Calculated properties

* Bi in Pnma, at 2 GPa: optPBE-vdW (remark: doubtful) DOS within ~0.2 eV of EF 0.459 states/eV per atom
* Sc5SbTe4 in Immm: PET-MAD-S 1.6 (machine-learned potential) mean atomic volume 25.5 Å³/atom
* chromium gallium titanium selenide (Cr3GaTiSe8) in R3m, spins parallel: AM05 mean atomic volume 21.1 Å³/atom
* Mn-Pt-Ni compound Mn2Pt3Ni2 in Cm: r²SCAN net magnetic moment μ 1.49 μ_B/atom
* Ag6Si2O7 in P2/c: HSE index of refraction n for 589 nm light 2.336, index of refraction n for 193 nm light 2.016, imaginary refractive index (193 nm) 0.784
* V-W-Cr compound V6WCr in P4/mmm: GGA-PBEsol DOS within ~0.2 eV of EF 1.405 states/eV per atom
* gold aluminum gallium oxide (Au2AlGaO4) in R-3m: GAM (remark: without LO-TO splitting) top zone-centre optical mode 662 cm^-1
* C6H8O2 in C2/c, at 4 GPa: rVV10 (remark: without LO-TO splitting) top zone-centre optical mode 3160 cm^-1
* calcium yttrium selenide (CaYSe2) in R-3m, +1.5% biaxial strain in the (0001) plane: GGA-PBEsol DOS within ~0.2 eV of EF 0.377 states/eV per atom, avg. Fermi velocity vF 6.213 10⁵ m/s, strain energy Es 3.278 meV/atom, mean in-plane stress (negative in compression) 1.565 GPa
* Co-Pd-Pt compound CoPd7Pt in Imm2, spins ferromagnetic: r²SCAN net magnetic moment μ 0.54 μ_B/atom
* rubidium thallium zinc antimonide (RbTlZn2Sb2) in P-3m1: GGA-PBEsol (remark: doubtful: the gap is so narrow that the bands may be inverted) hole effective mass (harmonic mean over directions) 0.288 m₀
* HfZr2S3Te3 in Cm, at 6 GPa: TM calculated electronic band gap 0.00 eV
* C2H4O2SSe in Pc, at 6 GPa: PET-OMat-S+D3(BJ) (machine-learned potential) mean atomic volume 9.4 Å³/atom; vs lab value: C2H4O2SSe (Pc) at ambient pressure: volume = 11.87 Å³/atom (173 K, diffraction)
* Ag2HgGeSe4 in Pmn21, +2% biaxial strain in the (001) plane: GGA-PBEsol strain energy Es 4.916 meV/atom, mean in-plane stress (negative in compression) 1.564 GPa
* tin zinc telluride (SnZn4Te5) in R-3m: PET-OMAD-S (machine-learned potential) mean atomic volume 24.1 Å³/atom
* Zr3MoC4 in I4/mmm: r²SCAN bulk modulus B 255 GPa
* ScHTeSe in Cmc21: HSE06+D3 calculated electronic band gap 0.89 eV
* Nb2SiC in P63/mmc: SevenNet-l3i5 (machine-learned potential) isotropic shear modulus μ (Hill approximation) 87.43 GPa, Young's modulus E in the Hill approximation 225.1 GPa, elastic stiffness c11 261.4 GPa, elastic stiffness c12 114.2 GPa, elastic stiffness c13 142.4 GPa, elastic stiffness c33 268.0 GPa
* Au2CdSiSeTe3 in P1: PET-MAD-S 1.6 (machine-learned potential) bulk modulus B 18 GPa
* Mo-Rh-Pt compound Mo4RhPt in F-43m, on the lattice of Cr4RhPt: r²SCAN average nearest-neighbour interatomic distance 2.487 angstrom, Mo-site bond length averaged over the 6 nearest neighbours 2.353 angstrom
* SrSiOSe2 in P212121: SevenNet-0 (machine-learned potential) isotropic shear modulus μ (Hill approximation) 14.70 GPa, Young's modulus E in the Hill approximation 37.11 GPa, Voigt-Reuss-Hill Poisson ratio ν_VRH 0.262, longitudinal sound speed in the polycrystalline material 3.409 km s⁻¹, shear sound speed (polycrystalline) 1.935 km s⁻¹, elastic-constant Debye temperature TD 220.6 K
* MgCo2AsP in Fmm2, Fmm2 order: r²SCAN DOS within ~0.4 eV of EF 0.386 states/eV per atom, spin polarisation near the Fermi level 18.04 %, highest spin moment of any atom 0.671 μ_B
* strontium phosphide (SrP) in C2/m: GGA-PBEsol formation energy per atom -0.87 eV per atom
* silver scandium aluminum selenide (AgSc4AlSe8) in P-42m, +2.4% uniaxial strain along [100]: GGA-PBEsol calculated Eg^dir 1.621 eV
* Pt-Pd compound PtPd7 in Cmmm, +3% uniaxial strain along [001]: GGA-PBEsol DOS within ~0.2 eV of EF 2.070 states/eV per atom, strain energy Es 3.925 meV/atom, σ (uniaxial, tension positive) 3.230 GPa
* rock-salt SnSb in Fm-3m: BEEF-vdW mean atomic volume 30.5 Å³/atom; vs lab value: volume = 28.79 Å³/atom (diffraction)
* monoclinic BaBiO3 in C2/m, +1.5% biaxial strain in the (001) plane: GGA-PBEsol mean atomic volume 16.6 Å³/atom; vs lab value: unstrained BaBiO3 (C2/m): volume = 16.35 Å³/atom (diffraction)
* Na3Mn2SbO6 in C2/m: PBEsol+DMFT largest long-lived d-shell local moment in the paramagnetic state 4.856 μ_B, maximum short-time (τ = 0) d-shell moment 4.870 μ_B
* C8H10 in Pbca, -3% biaxial strain in the (100) plane: PET-OMat-S+D3(BJ) (machine-learned potential) (remark: without LO-TO splitting) top zone-centre optical mode 3361 cm^-1
* nickel iron selenide (NiFe2Se4) in C2/m, -2.25% biaxial strain in the (001) plane, other dimensions held: GGA-PBEsol DOS within ~0.2 eV of EF 0.715 states/eV per atom, spin polarisation near the Fermi level 12.45 %, highest spin moment of any atom 0.609 μ_B, strain energy Es 13.06 meV/atom, mean in-plane stress (negative in compression) -6.484 GPa
* CaHF in Pmmn: TASK hole effective mass (harmonic mean over directions) 0.924 m₀, optical transition energy (median) 11.98 eV
* LaAuCdAs2 in P3m1: GGA-PBEsol calculated Eg^dir 0.260 eV